According to OFR2, MnMo5 in Cmmm (remark: not the ground state) has a magnetic moment of 0.36 μ_B/atom.
According to AM05, Ba2SrZr2TiO9 in P-3m1 (keeping the Ba2SrZr2PbO9 lattice) has a calculated band-gap energy of 2.33 eV.
According to MS0, CaYSe2 in P4/mmm has a heat of formation of -1.99 eV atom⁻¹.
According to SCAN, HfFeAl5 in P4/mmm (at 10 GPa) has a density of electronic states g(E) within roughly 0.2 eV on either side of the Fermi level of 0.358 states/eV per atom.
At the MS2 level, Sr2Lu2O5 in P4/mmm (remark: doubtful) shows a harmonic mean of the directional hole effective masses of 1.599 m0.
According to r²SCAN, Pb3ZnSnS5 in R3m has a heat of formation of -0.57 eV atom⁻¹.
At the PET-OMat-S (machine-learned potential) level, Mg2HfZrIr2Ga2 in P-4m2 shows a lowest optical-branch frequency at the BZ center (negative for an imaginary mode) of 19.04 cm-1.
At the GGA-PBEsol level, MnRuPt6 in Fm-3m shows a heat of formation of -0.15 eV atom⁻¹.
At the SCAN+rVV10 level, trigonal Se in P3121 (remark: doubtful: it relaxed to a cell whose proportions differ from the given one's by over 8%) shows an effective mass of electrons of 0.21 m0.
According to WC, ScCrC2 in P4/nmm has a cell volume per atom of 10.2 Å^3/atom.
According to GGA-PBEsol, Pb3GeO in Pm-3m has a cell volume per atom of 24.0 Å^3/atom.
At the GGA-PBEsol level, Chevrel-phase UMo6S8 (biaxial ε_∥ = +3%, (10-10) plane) shows a magnetic moment of 0.13 μ_B/atom.
According to SCAN, Na2PtS2 in Immm (remark: doubtful) has an effective mass of electrons of 0.43 m0.
According to r²SCAN, CaMnO3 in Cmcm (remark: doubtful) has a harmonic mean of the directional hole effective masses of 4.261 m0.
According to r²SCAN, CoNi2In3 in P-3m1 has a calculated band-gap energy of 0.00 eV.
At the SCAN+rVV10 level, Rh5Al3 in Cmmm (keeping the Pd5Al3 lattice) shows a density of electronic states g(E) within roughly 0.2 eV on either side of the Fermi level of 0.757 states/eV per atom.
According to SevenNet-l3i5 (machine-learned potential), CuAg5 in Cmmm has a cell volume per atom of 17.1 Å^3/atom.
According to GGA-PBEsol, MnFe3Pt12 in Im-3m (remark: not the ground state) has a lowest optical-branch frequency at the BZ center (negative for an imaginary mode) of 65.27 cm-1.
At the Stillinger-Weber (force field) level, Hg4S3Se in P-4m2 shows an arithmetic mean of the Voigt and Reuss shear moduli of 22.64 GPa, a Hill-averaged Young's modulus of 60.73 GPa, a C11 of 96.92 GPa, a C12 of 41.99 GPa, a C13 of 52.35 GPa and a C33 of 86.13 GPa.
According to LDA, Cu3AgPb2Te6 in P1 has a calculated band-gap energy of 0.00 eV.
According to r2SCAN+SOC, Ta2Fe3Ni in R-3m (spin-parallel state) has a magnetic moment of 0.60 μ_B/atom.
According to GGA-PBEsol, Ni8In2Sb in C2/m has a cell volume per atom of 13.2 Å^3/atom.
At the HLE17 level, K3NaAu2As2 in Pm shows a harmonic mean of the directional hole effective masses of 1.579 m0.
According to HSE06, InGa3Al4N8 in P3m1 has a cell length a of 3.179 Å, a lattice constant c of 20.71 Å, a ρ_calc of 4.983 g cm⁻³, a nearest-neighbor distance averaged over all atoms of 1.914 Å, a distance from nitrogen to the closest atom in its first coordination shell of 1.867 Å and a longest N–X distance (X = first-shell neighbor) of 2.053 Å.
According to r²SCAN, Zr6RuRh in I4/mmm has a cell volume per atom of 20.2 Å^3/atom.
According to PBE+U, CsCrV2O7 in P2/c has a cell length a of 9.039 Å, a cell parameter along the b axis of 4.985 Å, a lattice constant c of 7.003 Å and a β (conventional cell) of 100.3 degrees.
According to r²SCAN, W in Im-3m (-0.75% uniaxial strain along [111]) has a cell length a of 3.169 Å, a ρ_calc of 19.18 g cm⁻³, a nearest-neighbor distance averaged over all atoms of 2.727 Å, a distance from tungsten to the closest atom in its first coordination shell of 2.727 Å, a longest W–X distance (X = first-shell neighbor) of 2.750 Å and an avg. transverse strain ε_T of 0.203 %. As measured, unstrained W (Im-3m) has a density of 19400 kg/m³, or 19.4 g/cm³ (298 K). As measured, unstrained W (bcc, Im-3m) has a = 3.165 Å (298 K).
At the HSE06 level, CaPdO3 in P63/mmc shows a calculated min. direct gap of 3.469 eV and a harmonic mean of the directional hole effective masses of 2.099 m0.
According to r²SCAN, Fe3CoN4 in P-43m has a cell length a of 4.209 Å, a ρ_calc of 6.292 g cm⁻³, a nearest-neighbor distance averaged over all atoms of 1.818 Å, a distance from iron to the closest atom in its first coordination shell of 1.814 Å and a longest Fe–X distance (X = first-shell neighbor) of 1.814 Å.
According to LDA, UCoGa in P-62m (biaxial ε_∥ = +2.4%, (0001) plane) has a magnetic moment of 0.31 μ_B/atom. When unstrained UCoGa (P-62m) is measured, the saturation moment per atom is 0.1867 μB (1.8 K, spontaneous magnetisation along c).
According to GGA-PBEsol, Ag5Au2 in I4/mmm has a density of electronic states g(E) within roughly 0.2 eV on either side of the Fermi level of 0.286 states/eV per atom, an arithmetic mean of the Voigt and Reuss shear moduli of 35.10 GPa, a Hill-averaged Young's modulus of 96.82 GPa, a C11 of 186.7 GPa, a C12 of 88.08 GPa and a C13 of 123.8 GPa.
According to r2SCAN+D3(BJ), uranium nitride bromide (UNBr) in P4/nmm has a magnetic moment of 0.67 μ_B/atom.